DFT results

In experiments on ZnSc2Se4 (Fd-3m), the band gap is 1.35 eV (powder, diffuse reflectance). HSE06 with spin-orbit coupling gives ZnSc2Se4 [Fd-3m] a calculated bandgap energy of 0.8 eV.

r2SCAN gives CdMg₂Sb₂ [Ibca] a formation energy per atom of -0.4 eV per atom.

HSE06 gives Rb2ZnSiTe4 [I-42m] a calculated bandgap energy of 1.9 eV.

r2SCAN predicts that a neutral Cu vacancy in SnAl₂CuSiAs₅ [Cm] has a vacancy-induced change in total magnetic moment of 0.00 Bohr magnetons.

r2SCAN+rVV10 predicts that lithium orthotitanate (Li₄TiO₄) [Cmcm] has a shear modulus of elasticity of 46 GPa and a Young's modulus E of 117 GPa.

r2SCAN+U+rVV10 predicts that Ta₂Cu₃O₈ [P1̄] has a bulk modulus of 136 GPa.

the study of adsorption in HSE06+D4 (starting from r2SCAN's structures) gives the (101̄0) surface plane of NiAs-type SnIr a HSE06+D4 adsorption energy of hydrogen of -0.87 eV, an adsorption energy E_ads of CO calculated using HSE06 with the D4 dispersion correction of -2.20 eV and a HSE06+D4 adsorption energy difference ΔE_H* − ΔE_CO* of 1.34 eV.

r2SCAN gives Y2NiSb2 [P-4m2] a formation energy per atom of -1.1 eV per atom.